Calculated properties

Q: What does DFT (PBE) give for Co2PdPtCu4 (No. 99) (+0.75% biaxial strain in the (001) plane)?
A: The cell parameter a is 2.703 Å, the cell parameter along the c axis is 13.97 Å, the mass density is 10.95 g/cc, the mean nearest-neighbor separation is 2.552 Å, the shortest Pt–neighbor distance in the first coordination shell is 2.604 Å and the d_max from Pt to its first coordination shell is 2.703 Å.

Task: estimate the DFT (PBE) result for BaSrFeBiSe6 (No. 216) (at 1 GPa).
Answer: cell parameter a 10.38 Å, mass density 5.716 g/cc, mean nearest-neighbor separation 2.705 Å, shortest Bi–neighbor distance in the first coordination shell 2.773 Å, d_max from Bi to its first coordination shell 2.773 Å and relative volume variation -2.265 %

Q: What does DFT (PBEsol) give for CaC2-type BaO2?
A: The cell parameter a is 3.773 Å, the mass density is 5.849 g/cc and the mean nearest-neighbor separation is 1.864 Å.
In experiments on BaO2 (I4/mmm), a = 3.806, c = 6.841 Å (C11) and the density is 5.43 g/cm³ (tetragonal).

Task: estimate the r2SCAN meta-GGA result for Zr3NbMo2N6 (No. 8) (+0.5% biaxial strain in the (010) plane).
Answer: cell parameter a 15.62 Å, unit-cell edge length b 3.097 Å, cell parameter along the c axis 5.741 Å, mass density 7.682 g/cc, mean nearest-neighbor separation 2.205 Å and shortest Mo–neighbor distance in the first coordination shell 2.209 Å

Q: What does DFT (PBEsol) give for Fe2PtNi5 (No. 123)?
A: The cell parameter a is 3.573 Å, the cell parameter along the c axis is 7.071 Å, the mass density is 11.04 g/cc, the mean nearest-neighbor separation is 2.477 Å, the shortest Ni–neighbor distance in the first coordination shell is 2.461 Å and the d_max from Ni to its first coordination shell is 2.567 Å.

Task: estimate the PBE+U result for CsVO2 (No. 64).
Answer: cell parameter a 6.186 Å, unit-cell edge length b 13.17 Å and cell parameter along the c axis 8.473 Å

Q: What does DFT (PBEsol) give for CsAlMo2O8 (No. 164) (at 1.5 GPa)?
A: The cell parameter a is 5.557 Å, the cell parameter along the c axis is 7.646 Å, the mass density is 3.896 g/cc, the mean nearest-neighbor separation is 1.879 Å and the average nearest-neighbor distance at the 6-coordinate Cs site is 3.114 Å.
Measurements on CsAlMo2O8 (P-3m1) at ambient pressure find a = 5.551, c = 8.037 Å (295 K).

Task: estimate the PBE+U result for RbAg2FeO3 (No. 62).
Answer: cell parameter a 6.998 Å, unit-cell edge length b 6.344 Å and cell parameter along the c axis 10.26 Å

Q: What does DFT (PBE) give for CoNi3Si8 (No. 123)?
A: The cell parameter a is 3.837 Å, the cell parameter along the c axis is 10.75 Å, the mass density is 4.822 g/cc and the mean nearest-neighbor separation is 2.328 Å.

Task: estimate the DFT (PBE) result for Sc8P3I3 (C2/m) (-1.5% uniaxial strain along [001]).
Answer: cell parameter a 25.62 Å, unit-cell edge length b 3.764 Å, cell parameter along the c axis 6.966 Å, mass density 4.190 g/cc, mean nearest-neighbor separation 2.697 Å and shortest Sc–neighbor distance in the first coordination shell 2.592 Å

Q: What does DFT (PBE) give for wurtzite AlAs?
A: The cell parameter a is 4.045 Å, the cell parameter along the c axis is 6.647 Å, the mass density is 3.593 g/cc and the mean nearest-neighbor separation is 2.480 Å.
As measured, AlAs (cubic, F-43m) has a density of 3.76 g/cm³ (300 K).

Task: estimate the DFT (PBEsol) result for Mg2HgSeTe2 (No. 119) (+1.2% biaxial strain in the (001) plane).
Answer: cell parameter a 4.559 Å, cell parameter along the c axis 18.07 Å, mass density 5.159 g/cc, mean nearest-neighbor separation 2.703 Å, shortest Hg–neighbor distance in the first coordination shell 2.813 Å and d_max from Hg to its first coordination shell 2.813 Å